Task: estimate the DFT-r2SCAN result for elpasolite Cs2NaLuBr6 (space group Fm-3m).
Answer: mean atomic volume 35.6 Å³/atom

Task: estimate the r2SCAN0 result for monoclinic SiB2O5 (space group C2).
Answer: mean atomic volume 14.0 Å³/atom

Task: estimate the r2SCAN+U result for tetragonal Sr7Fe2O10 (space group I4/mmm).
Answer: mean atomic volume 15.5 Å³/atom

Q: What does DFT-PBE give for cubic K2LiAlH6?
A: The mean atomic volume is 12.0 Å³/atom.

Q: What does BEEF-vdW give for NaSrSb (space group P-62m)?
A: The mean atomic volume is 32.9 Å³/atom.

Q: What does DFT-r2SCAN give for monoclinic CeVB3 (space group P21/m)?
A: The mean atomic volume is 10.9 Å³/atom.

Task: estimate the DFT-r2SCAN result for tetragonal K2PdCl4 (potassium tetrachloropalladate(II)) (space group P4/mmm).
Answer: mean atomic volume 29.2 Å³/atom
In the lab, K2PdCl4 (P4/mmm) shows a volume of 28.77 Å³/atom (diffraction).

Q: What does r2SCAN+U give for LiCo2O4 (space group Imma)?
A: The mean atomic volume is 9.1 Å³/atom.

Task: estimate the DFT-r2SCAN result for La2NiZnPb2 (space group P3m1).
Answer: mean atomic volume 25.6 Å³/atom

Q: What does DFT-r2SCAN give for orthorhombic Gd2AgAu2 (space group Immm)?
A: The mean atomic volume is 23.2 Å³/atom.

Q: What does DFT-PBE give for La2Cd3Pb3 (space group Pmmm)?
A: The mean atomic volume is 28.6 Å³/atom.

Q: What does DFT-r2SCAN give for hexagonal perovskite Ba3MgSb2O9?
A: The mean atomic volume is 14.3 Å³/atom.
Measurements on it find a volume of 14.21 Å³/atom (diffraction).

Q: What does DFT-PBE give for cubic molybdenum trioxide (spin polarisation off)?
A: The mean atomic volume is 13.9 Å³/atom.
In the lab, MoO3 (Pnma) shows a volume of 12.69 Å³/atom (diffraction).

Q: What does DFT-r2SCAN give for hexagonal YNb4Fe6Be2 (space group P6/mmm)?
A: The mean atomic volume is 14.1 Å³/atom.

Task: estimate the DFT-r2SCAN result for monoclinic K2VAsO5 (space group Pm).
Answer: mean atomic volume 17.6 Å³/atom

Task: estimate the r2SCAN+rVV10 result for rutile TiO2 (space group P42/mnm).
Answer: mean atomic volume 10.3 Å³/atom
In experiments on TiO2 (P42/mnm), the volume is 10.40 Å³/atom (diffraction).

Task: estimate the r2SCAN+rVV10 result for monoclinic Cs3FeS5 (space group C2/c).
Answer: mean atomic volume 33.8 Å³/atom

Q: What does r2SCAN+U give for monoclinic Bi2NiFeO6 (space group Pc)?
A: The mean atomic volume is 12.1 Å³/atom.

Q: What does DFT-PBE give for cubic MnRhBe2 (space group Fm-3m)?
A: The mean atomic volume is 10.5 Å³/atom.

Task: estimate the r2SCAN+U result for monoclinic KCoSnO4 (space group P21/m).
Answer: mean atomic volume 14.1 Å³/atom

Task: estimate the r2SCAN+rVV10 result for LiCu2VSe4 (space group Pma2).
Answer: mean atomic volume 22.2 Å³/atom

Q: What does DFT-PBE give for monoclinic PbSeS12 (space group Cm)?
A: The mean atomic volume is 33.7 Å³/atom.

Q: What does r2SCAN+rVV10 give for tetragonal MgCrAs (space group P4/nmm)?
A: The mean atomic volume is 17.4 Å³/atom.

Q: What does DFT-PBE give for rhombohedral LiLa2FeO6 (space group R-3)?
A: The mean atomic volume is 11.5 Å³/atom.